Simulation summary

Formula  Symmetry  Case  observed  Method  Result
SrCaMo2O8  I-4  -  -  DFT (PBEsol)  mean atomic volume 13.6 Å³/atom
Pt2CuIn  I4/mmm  -  -  DFT (PBEsol)  enthalpy of formation -0.37 eV per atom
Y2ScInN4  Pmm2  -2.4% uniaxial strain along [001]  -  r2SCAN meta-GGA  distance from yttrium to the furthest atom in its first coordination sphere 2.427 Å; average strain perpendicular to the loading direction 0.535 %
Mg₄GeSe₅  I4/m  +1.5% biaxial strain in the (001) plane  -  r2SCAN meta-GGA  mean atomic volume 21.4 Å³/atom
AuPd  Pmmn  on the lattice of AuCu  -  PBEsol+DMFT  highest long-lived on-site d-electron moment in the paramagnetic (PM) phase 0.045 Bohr magnetons; highest instantaneous on-site magnetic moment of the d electrons 0.652 Bohr magnetons; mass enhancement m*/m 1.065
NiAs-type BaO  P63/mmc  -  BaO (Fm-3m): shear modulus = 35.4 GPa  r2SCAN meta-GGA  G_VRH 29.90 GPa; aggregate Young's modulus Y (VRH) 79.17 GPa; second-order elastic constant C11 114.9 GPa; second-order elastic constant C12 65.97 GPa; second-order elastic constant C13 35.91 GPa
Rb₂Mg₂PSb  P4mm  -  -  DFT (PBEsol)  hole effective mass (harmonic mean over directions) 0.533 m0; G_VRH 16.49 GPa; aggregate Young's modulus Y (VRH) 40.40 GPa; second-order elastic constant C11 60.56 GPa; second-order elastic constant C12 7.94 GPa
Zr3SSe5  P3m1  -  -  rVV10  mean atomic volume 25.6 Å³/atom
BaSrScSbO₆  F4̄3m  -  -  r²SCAN+D3(BJ)  static relative permittivity 26.5
Ca₃Al₂As₄  C2/c  +2.4% biaxial strain in the (010) plane, other dimensions held  -  HSE06 hybrid DFT  calculated smallest valence-to-conduction band gap at the same k-point 1.848 eV; strain energy per atom 9.868 meV per atom; ⟨σ∥⟩ (tension positive) 2.492 GPa
Au₃VSe₄  P4̄3m  -  -  r²SCAN+rVV10  enthalpy of formation -0.22 eV per atom
AgMnInTe₃  P1  -  -  PET-OMat-S (machine-learned potential)  bulk modulus K 36 GPa